PBE gives a (0001) film of RbSn3 (about 8 Å thick, with Ba for the outermost Rb) an E_vac − E_F of 3.25 eV.
r2SCAN predicts that a sheet of WMoSe3Te (C2/m) (1 layer) (remark: doubtful) has an IP of 5.46 eV.
r2SCAN gives an I atom occupying a Te lattice site (site 3 of 5) in Ge2InSbTe5 (P3m1, No. 156) (1 out of 20) a DOS within ~0.4 eV of E_F of 0.280 states/eV per atom.
MACE-MPA-0 (machine-learned potential) predicts that a neutral K monovacancy (4-fold site) in K3TaO8 (potassium tantalum oxide) (I-42m, No. 121) (24-atom supercell, referenced to the pure elements) has an energy of formation of 3.50 eV.
As measured, undoped ZnI2O6 (P21) has a band gap of 3.9 eV (powder, optical absorption edge). LDA+U predicts that a Si atom occupying an I lattice site (site 1 of 2) in ZnI2O6 (P2_1, No. 4) (Si doping level: 25%) has a computed width of the largest electronic gap close to E_F of 2.783 eV and a computed ε(lowest unoccupied) − ε(highest occupied) of 0.000 eV.
PBE predicts that the (100) facet of TaV intermetallic (Cmmm, No. 65) (film thickness 4.8 Å) has an E_vac − E_F of 3.63 eV.
PBE+D3(BJ) predicts that a neutral In monovacancy (site 2 of 2) in epsilon-indium monoselenide (32-atom supercell) has an average outward breathing displacement of the defect's nearest neighbours of -0.747 Å and a displacement d_max of the most displaced host atom of 1.347 Å.
PBE predicts that the (100) facet of YMnAs2 (yttrium manganese arsenide) (P4/nmm, No. 129) (film thickness 7.7 Å) has a DOS within ~0.2 eV of E_F of 0.580 states/eV per atom, a spin polarization P close to the Fermi level of 0.77 % and a maximum atom-resolved spin moment of 2.654 μB.
BLYP gives an O atom occupying a N lattice site in TaNbCN (P3m1, No. 156) (O doping level: 25%) a DOS within ~0.4 eV of E_F of 0.438 states/eV per atom.
r2SCAN gives a Co atom occupying an Au lattice site in Ni7Au intermetallic (Fm-3m, No. 225) (1 out of 4) (remark: doubtful) a spin polarization P close to the Fermi level of -76.26 % and a net spin magnetization integrated over the cell of 22.87 μB.
LDA predicts that the (11-20) facet of TaWN2 (tantalum tungsten nitride) (P-6m2, No. 187) (film thickness 5.8 Å) has an E_vac − E_F of 4.49 eV.
In the lab, Mg0.25Zn0.75O (alloy, wurtzite, P63mc) shows a band gap of 3.8 eV (film, 300 K, optical absorption). HSE06@PBE gives ordered Mg0.25Zn0.75O (Pm, No. 6) a computed width of the largest electronic gap close to E_F of 3.113 eV and a computed ε(lowest unoccupied) − ε(highest occupied) of 3.113 eV.
HSE06@PBE predicts that an ultrathin sheet of silver tetrachloroaluminate (C2/m, No. 12) (1-layer) has an IP of 7.58 eV.
PW91 gives a neutral Cl vacancy (3-fold site) in cotunnite (PbCl2) (Pnma) (24-atom cell, Cl-rich) (remark: doubtful: it includes the strain energy of another functional's geometry) an energy of formation of 3.04 eV.
LDA gives the (10-10) surface of In6PN5 (P31m) (16.4 Å film) an electron affinity χ of 5.10 eV.
PBEsol predicts that As substituting for S (4-fold site) in CuCrS2 (R3m) (1 in 14) has an energy of substitution of 1.73 eV.
PBE+U predicts that the (11-20) facet of CoAlO3 (cobalt aluminum oxide) (R-3, No. 148) (film thickness 7.2 Å) has a computed E_g^dir of 0.698 eV.
HSE06@PBE gives the (100) facet of matlockite-type BaFCl (film thickness 4.4 Å) an IP of 8.44 eV.
When BaSn (Cmcm) is measured, a = 5.31, b = 12.485, c = 4.65 Å (on the paper's own axes). PBE predicts that BaSn intermetallic (Cmcm, No. 63) has a unit-cell edge length a of 5.354 Å, a unit cell dimension b of 12.75 Å, a cell length c of 4.725 Å, a density of 5.272 g/cc, a ⟨d_NN⟩ of 3.332 Å and a shortest interatomic contact of 3.005 Å.
PBEsol gives the (11-20) facet of ordered In0.5Ga0.5As0.5Sb0.5 (P3m1, No. 156) (film thickness 6.4 Å) an IP of 4.93 eV.
MACE-MPA-0 (machine-learned potential) predicts that Ti2RuAl (P4/mmm) has a V/N of 15.1 Å³/atom.
WC gives GaBNP (Pmn2_1, No. 31) a V/N of 11.8 Å³/atom.
PBEsol predicts that MoFe intermetallic (Cmme, No. 67) has a net magnetization of 1.05 Bohr magnetons per atom.
optB86b-vdW gives the (100) facet of TiTa intermetallic (Cmmm, No. 65) (film thickness 9.7 Å) a DOS within ~0.2 eV of E_F of 1.556 states/eV per atom.
GFN1-xTB (tight binding) predicts that Ti3O (titanium oxide) (P-31c, No. 163) has a computed ε(lowest unoccupied) − ε(highest occupied) of 0.000 eV.
GFN1-xTB (tight binding) gives In substituting for Sn in SnGeSi6 (P-42m) (1 in 4) a computed ε(lowest unoccupied) − ε(highest occupied) of 0.000 eV.
PBE gives the neutral O interstitial in selenium (P3_121, No. 152) (-0.8% biaxial (0001) strain, 27-atom supercell, elemental reference states) an energy of formation of 0.11 eV.
Experimentally, bulk ZnS (2H, P63mc) has a band gap of 3.91 eV (2 K, gap at Gamma). HSE06@PBE gives the (10-10) surface of wurtzite ZnS (P63mc) (13.1 Å film) a computed bandgap of 3.48 eV.
PBE gives MoW2O9 (molybdenum tungsten oxide) (P-3m1, No. 164) (remark: doubtful: the cell and its end members may not have kept one structure) an energy of mixing ΔE_mix (reference states: WO3 and MoO3, both in space group Pm-3m) of 2.237 meV/atom.
PBEsol predicts that the (010) surface of VTaNbC3 (Imm2) (6.6 Å film) has an E_vac − E_F of 3.75 eV.
PBE predicts that Ta3Mo3N4 (tantalum molybdenum nitride) (P4mm, No. 99) has a DOS within ~0.4 eV of E_F of 0.344 states/eV per atom.
r2SCAN gives the (110) surface of PdAsSe (P213) (4.3 Å film) an electron affinity χ of 4.89 eV.